CoCdZn4O6 (R3, no. 146) | WC | enthalpy of formation: -1.4 eV/atom
GaBAsSb (R3m, no. 160) | PET-OMat-S (machine-learned potential) | enthalpy of formation: 0.1 eV/atom
rock-salt sodium bromide (Fm-3m, no. 225) | revPBE | atomic volume: 29 Å³ per atom; vs expt.: volume 26.64 Å³/atom (diffraction)
TaNbS2Se2, 2D sheet | DFT-PBEsol | electronic DOS in a window of about ±0.2 eV centered on the Fermi energy: 0.513 states/eV per atom
ScBAl2N4 (Pm) | PW91 | calculated bandgap energy: 2.2 eV
Zn4SSe2Te (P3m1, no. 156) | GLLB-SC | hole effective mass (harmonic mean over directions): 0.304 m0
YPb2TaO6 (P4/mmm, no. 123) | DFT-PBE | enthalpy of formation: -2.2 eV/atom
Ga2AlB3N6 (Amm2, no. 38), under 3 GPa pressure | PBE+D3(BJ) | calculated direct gap E_g,dir: 2.256 eV